Within DFT-r2SCAN, Ba$_{2}$Ag$_{2}$S$_{2}$Se in C2/m is found to have a static k value of 12.0.
Within DFT-r2SCAN, BeZn$_{3}$Se$_{4}$ in Pm is found to have a static k value of 8.9.
post-perovskite MgGeO$_{3}$ (+1% biaxial (100) strain at constant perpendicular cell length) was studied in DFT-PBEsol, where its static k value equals 26.3. Measurements on unstrained MgGeO3 (Pbca) find a static permittivity of 6.8 (polycrystal, microwave dielectric measurement).
wurtzite-derived ZnSiN$_{2}$ (+1% biaxial (001) strain at constant perpendicular cell length) was studied in DFT-PBEsol, where its static k value equals 10.1.